DFT results

TiSnS4 (#82) was studied in GW (G0W0@PBE), where its calculated smallest direct gap equals 2.427 eV.

ordered Ga0.75Al0.25N (#166) was studied in B3LYP+D3(BJ)-ATM, where its calculated smallest direct gap equals 3.236 eV. Experimentally, Ga0.75Al0.25N (alloy, P63mc) has a band gap of 3.95 eV (film, 106 nm, 300 K, spectroscopic ellipsometry).

TlAlH4 (I4/mcm) (+4.5% biaxial strain in the (001) plane) was studied in HSE06, where its calculated smallest direct gap equals 1.002 eV.

Within rSCAN, ordered In0.5Ga0.5S (#187) is found to have a calculated smallest direct gap of 1.435 eV.